Simulation summary

Compound	Symmetry	Case	Method	Remark	Result	lab value
cubic ScTaRu2	Fm-3m	-	PBEsol	-	electronic density of states near the Fermi level (within about 0.4 eV) 0.240 states/eV per atom	-
trigonal ordered LiTa0.5Nb0.5NCl	P3m1	2 + 2 superlattice	PET-MAD-S 1.6 (machine-learned potential)	-	B_0 69 GPa	-
trigonal HfMoCN	P-3m1	4 + 4 superlattice	PBE	-	electronic density of states near the Fermi level (within about 0.4 eV) 0.550 states/eV per atom	-
monoclinic PdNiTe2Se2	P2/m	1 + 1 superlattice	PBE	-	electronic density of states near the Fermi level (within about 0.4 eV) 0.476 states/eV per atom; isotropic shear modulus μ (Hill approximation) 19.60 GPa; isotropic Young's modulus in the Voigt–Reuss–Hill (VRH) scheme 51.82 GPa; max. Γ phonon freq. (computed cell) 246.6 cm⁻¹	-
trigonal GaBNAs	P3m1	-	r²SCAN	doubtful: it includes the strain energy of another functional's geometry	enthalpy of formation -0.32 eV per atom	-
trigonal AlGaCO	P3m1	3 + 3 superlattice	MACE-MPA-0 (machine-learned potential)	-	enthalpy of formation -0.89 eV per atom	-
vanadium(IV) telluride	-	freestanding sheet, two layers, parallel, Te over Te	LDA	-	max. atomic spin moment m_s 0.629 μB; bilayer E_bind per unit area 0.107 J m-2	-
monoclinic ordered ZrGe0.5Si0.5O4	Pm	-	HSE06@PBE	-	calculated band gap E_g 4.29 eV	-
In2SeS	-	sheet, two layers, turned 180°, Se over In	PBE+D2	doubtful	E_vac − E_VBM 6.07 eV	-
iron dibromide	-	freestanding sheet, two layers, turned 180°, Br over Br	rev-vdW-DF2	-	unit-cell parameter a 3.667 Å; mean nearest-neighbour (NN) spacing 2.601 Å; out-of-plane distance between the outermost atoms 9.786 Å; centre-to-centre interlayer spacing 6.762 Å	-
hexagonal LuSc	P-6m2	-	r2SCAN+D3(BJ)-ATM	-	electronic density of states near the Fermi level (within about 0.4 eV) 1.561 states/eV per atom	-
tetragonal HgZnSiS4	I-4	-	PBEsol	-	hole eff. mass (directional harmonic avg.) 0.712 m₀	-
SnS2	-	sheet, two layers, parallel, S over a deeper S	PBE+D3(BJ)	-	electron affinity 5.20 eV	-
Sb2Se2Te	-	freestanding sheet, two layers, turned 180°, Se over Te	r2SCAN+D3(BJ)	-	bilayer E_bind per unit area 0.323 J m-2	-
cubic Ta6SnSb	F4132	2 + 2 superlattice	LDA	doubtful	electronic density of states near the Fermi level (within about 0.4 eV) 0.684 states/eV per atom	-
tetragonal Mg2CdAs2	P-4m2	-	r²SCAN	doubtful: it includes the strain energy of another functional's geometry	enthalpy of formation -0.48 eV per atom	-
trigonal ordered AgAl0.5Ga0.5Te2	P3m1	2 + 2 superlattice	PBEsol	-	volumetric mass density 5.628 g/cm³; mean nearest-neighbour (NN) spacing 2.633 Å; unit-cell parameter a 4.409 Å; unit-cell parameter c 28.84 Å; average nearest-neighbor distance around Al (CN = 4) 2.712 Å; average nearest-neighbor distance around Ga (CN = 4) 2.713 Å	-
YScAlInN4	Cm	1 + 1 superlattice	PBEsol	doubtful: it includes the strain energy of another functional's geometry	enthalpy of formation -1.34 eV per atom	-
tetragonal BaSrCuO2Te	P4mm	1 + 1 superlattice	PBE	-	enthalpy of formation -1.71 eV per atom	-
CeCu2SiGe	I4mm	-	r²SCAN	doubtful: it includes the strain energy of another functional's geometry	enthalpy of formation -0.57 eV per atom	-
InAlAs2	R3m	-	HSE06	-	calculated band gap E_g 1.16 eV	-
α-manganous sulfate	-	-	LDA+U	-	net magnetic moment μ 0.83 μB per atom	-
monoclinic TaWS2Se2	Pm	-	r²SCAN	doubtful: it includes the strain energy of another functional's geometry	enthalpy of formation -0.92 eV per atom	-
Pd	Fm-3m	-	MEAM (force field)	-	cell volume per atom 14.7 Å^3/atom	volume 14.71 Å³/atom (diffraction)